Computed values

Y<sub>2</sub>LuAlS<sub>6</sub> (R3) by MACE-MPA-0 (machine-learned potential) => E<sub>f</sub> -1.77 eV/atom
Ti<sub>3</sub>Ag (Pm-3n), under biaxial strain of -1% in the (001) plane by PET-OMat-S (machine-learned potential) => strain energy 2.636 meV/atom, ⟨σ<sub>∥</sub>⟩ (tension positive) -2.521 GPa
Bi<sub>2</sub>OSe<sub>2</sub> (C2/m), at the lattice parameters of Bi<sub>2</sub>OS<sub>2</sub> by HLE16 => computed bandgap energy 1.12 eV
Nb2CoIr3 (R-3m) by PBEsol => elastic stiffness constant C<sub>13</sub> 180.0 GPa, elastic stiffness constant C<sub>33</sub> 511.1 GPa, elastic stiffness constant C<sub>44</sub> 109.2 GPa, highest spin moment of any atom 0.468 μB, Poisson's ratio from the Hill-averaged bulk and shear moduli 0.305, isotropic aggregate V<sub>P</sub> 5.532 km/s
Cs<sub>2</sub>MoOBr<sub>5</sub> (I4mm), under biaxial strain of +3% in the (001) plane by r2SCAN => computed bandgap energy 1.50 eV
rock-salt TiN (Fm-3m), -2% biaxial strain in the (111) plane by HSE06 => volume 9.1 Å3/atom; vs measured: unstrained TiN (Fm-3m): volume = 9.49 Å³/atom (diffraction)
CuInGe (F-43m) by PET-OMAD-S (machine-learned potential) => E<sub>f</sub> 0.24 eV/atom
Hf<sub>4</sub>C<sub>2</sub>SbTe (P-6m2) by PET-OMat-S (machine-learned potential) => elastic stiffness constant C<sub>44</sub> 103.6 GPa, Poisson's ratio from the Hill-averaged bulk and shear moduli 0.264, isotropic aggregate V<sub>P</sub> 4.642 km/s, aggregate shear-wave velocity V<sub>S</sub> 2.630 km/s, Debye temperature (elastic) 334.6 K